Computed values

Compound	Space group	System	expt.	Method	Remark	Result
SnSiGe$_2$	P$\bar{4}$m2	-	-	PW91	-	volume per atom 26 Å^3/atom
Fe$_2$CoPd	P4/mmm	(110) face, 5.8 Å slab	-	DFT (PBE)	-	mean NN distance 2.468 Å; extent of the slab's atomic coordinates along the surface normal 3.950 Å; min. internuclear distance 2.380 Å
GeSi$_5$N$_8$	Pm	O$_{N}$ (site 8 of 8), sublattice concentration 1/16	-	DFT (PBE)	-	substitution energy E$_{sub}$ 0.8 eV
wurtzite AlSb	-	(10$\bar{1}$0) face, 3.8 Å slab	AlSb (zincblende, F-43m): electron affinity = 3.6 eV (300 K)	SCAN	-	EA 3.4 eV
Ga$_3$AlO$_6$	Cm	-	Al0.5Ga1.5O3 (alloy, monoclinic beta, C2/m): band gap = 5.15 eV (film, XPS energy loss onset)	HSE06@PBE	-	theoretical widest DOS gap near the Fermi level E$_F$ 4.491 eV; theoretical E$_{gap}$ (HOMO-LUMO) 4.491 eV
Pt$_6$CoIrSi$_8$	Cm	-	-	r2SCAN meta-GGA	-	formation energy per atom -0.7 eV per atom
Cd3ZnSe4	P3m1	(11-20) surface, 8.4 Å film	-	DFT-LDA	-	theoretical bandgap 1.6 eV
Ru$_3$Rh$_4$	C2/m	-	-	DFT (PBE)	-	volume per atom 14 Å^3/atom
Ni$_3$Te$_2$	P2$_1$/m	(010) face, 3.8 Å slab	-	DFT-LDA	doubtful: it includes the strain energy of another functional's geometry	γ$_{surf}$ 1.0 J m-2
ZnTe	-	(110) face, 17.5 Å slab	ZnTe (F-43m): electron affinity = 3.5 eV (300 K)	DFT (PBEsol)	-	EA 3.6 eV
Ti$_9$WGe$_6$	Amm2	neutral W$_{Ti}$ (site 4 of 4), 32-site supercell, all Δμ = 0 relative to the elemental phases	-	r2SCAN meta-GGA	doubtful: it includes the strain energy of another functional's geometry	energy of formation 1.7 eV
Sc$_6$Ga$_2$BAl$_3$N$_{12}$	P31m	-	-	TPSS	doubtful: it includes the strain energy of another functional's geometry	mixing energy relative to Sc$_2$GaAlN$_4$ and Sc$_2$BAlN$_4$ in the P3m1 structure -18.64 meV atom⁻¹
YN	-	slab model of the (001) surface, roughly 7 angstroms thick	-	HSE03	-	theoretical E$_g$ (direct) 1.067 eV
Li2HOI	Pnma	(001) surface, 6.5 Å film	-	PW91	-	ionisation energy 6.0 eV
SnSi$_2$Ge$_3$	P3m1	(11$\bar{2}$0) face, hydrogen-terminated film, 4.1 Å thick	-	DFT (PBEsol)	-	EA 3.0 eV
Ga	Cmce	(010) face, 15.5 Å slab	-	r²SCAN+D3(BJ)	doubtful	electronic density of states near the Fermi level (within about 0.2 eV) 0.496 states/eV per atom
cubic NaTaO$_3$	Pm$\bar{3}$m	-	NaTaO3 (perovskite, Pnma): band gap = 4.0 eV (approximate)	DFT (PBE)	-	theoretical bandgap 2.4 eV
alpha-cristobalite SiO2	P43212	(001) surface, 5.3 Å film	SiO2 (amorphous): electron affinity = 0.9 eV (298 K)	DFT (PBEsol)	-	EA 4.3 eV
AlIn5P2As3Sb	P1	neutral P vacancy (next to 4 In), 36-atom cell, from the pure elements	-	DFT (PBE)	doubtful	energy of formation 2.0 eV
Ni$_3$S$_2$	-	slab model of the (10$\bar{1}$1) surface, roughly 8 Å in thickness, outermost Ni sites occupied by Cr	-	DFT-LDA	-	total magnetic moment per atom 0.6 μB/atom
TaWS$_2$Se$_2$	P3m1	P$_{S}$ (next to 3 W), with 25% phosphorus	-	rev-vdW-DF2	-	electronic density of states near the Fermi level (within about 0.4 eV) 0.269 states/eV per atom
SnGe$_4$Si	P3m1	neutral Sn$_{Si}$, 54-site supercell, all Δμ = 0 relative to the elemental phases	-	r2SCAN meta-GGA	-	energy of formation -0.1 eV
PbTe	Fm$\bar{3}$m	(110) face, 18.1 Å slab	PbTe (Fm-3m): ionisation energy = 5 eV (photoemission threshold)	DFT-LDA	-	ionisation energy 4.9 eV
InP	-	(110) face, 4.2 Å slab	electron affinity = 4.4 eV ((110) face, derived from the photoelectric threshold)	HSE06@PBE	-	EA 3.4 eV
Ge$_7$Si$_5$	P3m1	-	-	LAK	-	theoretical widest DOS gap near the Fermi level E$_F$ 0.733 eV; theoretical E$_{gap}$ (HOMO-LUMO) 0.733 eV
W$_2$MoN$_3$	Cm	-	-	PET-MAD-S 1.6 (machine-learned potential)	-	Hill-averaged shear modulus G$_H$ 124.3 GPa; aggregate Young's modulus Y (VRH) 330.2 GPa; Hill-averaged Poisson ratio 0.329; polycrystalline longitudinal elastic wave velocity v$_l$ 5.931 km/s; polycrystalline transverse sound velocity 2.997 km/s; Debye temperature (elastic) 462.5 K
Ge2Sb4Se3Te5	Cm	sheet, 1 layer	-	rev-vdW-DF2	-	theoretical E$_g$ (direct) 0.698 eV
PbHgSe$_2$	R3m	2D form, 2L	-	HSE06@PBE	doubtful	ionisation energy 6.3 eV
cubic RuTe$_2$	-	-	-	r2SCAN meta-GGA	-	electronic density of states near the Fermi level (within about 0.4 eV) 0.407 states/eV per atom
GeSnO4	Cmmm	(010) surface, 9.8 Å film	-	DFT (PBE)	-	EA 6.2 eV
Nb$_2$As$_3$P	C2/m	-	-	DFT-LDA	doubtful: it includes the strain energy of another functional's geometry	formation energy per atom -0.6 eV per atom
Pt	Fm-3m	(110) surface, 6.9 Å film	Pt (Fm-3m): mean surface energy = 2.28 J/m² (solid at melting point)	EAM (force field)	-	γ$_{surf}$ 1.8 J m-2